Formula; Space group; System; Theory; Atomic volume [Å^3/atom]; measured
cubic perovskite CsCdBr3; Pm-3m, no. 221; -; SCAN; 33.8; volume 30.28 Å³/atom (diffraction)
AlB2-type ZrB2; -; -; GGA-PBE; 10.3; volume 10.18 Å³/atom (diffraction)
wurtzite BeO; P63mc, no. 186; -; GGA-PBEsol; 6.9; volume 6.90 Å³/atom (diffraction)
CdTe; -; +1% (001) biaxial strain; bond-order (force field); 34.4; unstrained CdTe (F-43m): volume 34.01 Å³/atom (diffraction)
scheelite-type KTcO4; -; -; GGA-PBEsol; 16.8; volume 16.99 Å³/atom (diffraction)
rock-salt CaS; -; -; GGA-PBEsol; 22.3; volume 23.03 Å³/atom (diffraction)
magnesite (MgCO3); R-3c, no. 167; +0.5% (0001) biaxial strain; PET-MAD-S 1.6+D3(BJ) (machine-learned potential); 9.2; unstrained MgCO3 (R-3c): volume 9.29 Å³/atom (diffraction)
Sr4S3O; Pm-3m, no. 221; -; PET-OMAD-S+D3(BJ) (machine-learned potential); 23.7; -